Simulation summary

A neutral vanadium vacancy ($\mathrm{Vac_{V}}$) in Ca$_4$VO$_5$ in I4/m was studied in r²SCAN+U, where its change of the net moment by a vacancy equals 1 μB. Cu in dilute solid solution in Hf$_{24}$Os$_{30}$Ga$_{11}$ in I4/m was studied in DFT (r2SCAN), where its heat of solution of Cu equals 1.10 eV, its heat of solution of Cu at saturation equals 1.10 eV, its change of volume by one atom of Cu equals -3.3 Å³ and its excess of the heat at saturation over that from the element equals 0.00 eV. Tl$_2$GeSiTe$_4$ in I$\bar{4}$2m was studied in r²SCAN+rVV10, where its net moment equals 0.00 μB per atom. In experiments on Na2O2 (P-62m), the volume is 12.40 Å³/atom (diffraction). sodium peroxide in Cmce was studied in DFT (r2SCAN), where its volume equals 12.7 Å³ per atom. Mo$_5$N$_8$ in P2/m was studied in DFT (r2SCAN), where its energy of formation equals -0.48 eV per atom. Within hybrid DFT (HSE06), CaTb$_2$S$_4$ in I$\bar{4}$2d (remark: 4f levels left out) is found to have a theoretical least direct gap of 3.06 eV. Within DFT (r2SCAN), Rb2TiSi3O9 in P63/m is found to have a hole self-trapping energy of 0.82 eV and a depth of the self-trapped hole's level of 2.19 eV. Within DFT (r2SCAN), Rb$_2$Cu$_2$ThS$_4$ (10$\bar{1}$) in C2/m is found to have a surface energy of 0.40 J/m².